Computed values

When the (110) surface of TiNi3Zn2 [P4/mmm] (3.8 Å film) is calculated with PBEsol, the E_vac − EF is 4.25 eV.
When Cr5Co(100) surface [Cmmm] (4.0 Å thick) is calculated with PBEsol (remark: doubtful), the density of states N(E) averaged over approximately EF ± 0.2 eV is 1.302 states/eV per atom, the spin polarisation near the Fermi level is 16.66 % and the maximum local spin moment is 1.509 μ_B.
We ran HSE06 on MnIr2Al4 [R-3m] and found that its density of states N(E) averaged over approximately EF ± 0.2 eV is 0.223 states/eV per atom, its spin polarisation near the Fermi level is -32.70 % and its maximum local spin moment is 3.946 μ_B.
When a Cl atom occupying a C lattice site (Cl_C) in Ti3AlC [R-3m] (1-in-7 replacement) is calculated with r2SCAN, the cell parameter a is 5.944 Å, the unit-cell parameter c is 7.285 Å, the average of the 6 shortest interatomic distances from the doping site is 2.245 Å and the change in average atomic volume is 2.702 %.
We ran HSE06 on PbHfO3(110) surface [C2/m] (11.2 Å thick) and found that its calculated minimum vertical band gap is 3.856 eV. Measurements on bulk PbHfO3 (perovskite, Pbam) find a band gap of 3.4 eV (optical measurement).
When Mn3Ge [Pm-3m] is calculated with HSE06, the calculated band gap is 0.00 eV. In the lab, Mn3Ge (phase not stated) shows a band gap of 0 eV (a metal, no gap).
When the (110) surface of Ca2CdAsBi [Cmc21] (8.6 Å film) is calculated with PBEsol, the E_vac − E_CBM is 2.77 eV.
We ran r2SCAN+rVV10 on Ni2CuS6 [C2/m] and found that its density of states N(E) averaged over approximately EF ± 0.4 eV is 0.538 states/eV per atom.
We ran r2SCAN on a neutral Pb-on-Tl antisite defect (Pb_Tl) in Tl2PbHfSe4 [C2/c] (supercell of 32 atoms) (remark: doubtful: the moment doesn't fit the electron count, so bands are partly filled on this k-mesh) and found that its net magnetic moment of the simulation cell (spin only) is 0.889 μ_B and its maximum local spin moment is 0.215 μ_B.
We ran optB88-vdW on GeSi8C(11-20) surface [R3m] (5.6 Å thick) and found that its density of states N(E) averaged over approximately EF ± 0.2 eV is 0.279 states/eV per atom.
When GdGa2 [P6/mmm] is calculated with PBEsol+SOC, the total magnetic moment per atom is 2.37 μB per atom.
We ran PBEsol on Zr2Pd2Au [Cmcm] and found that its Debye temperature ΘD from the average sound velocity is 274.8 K.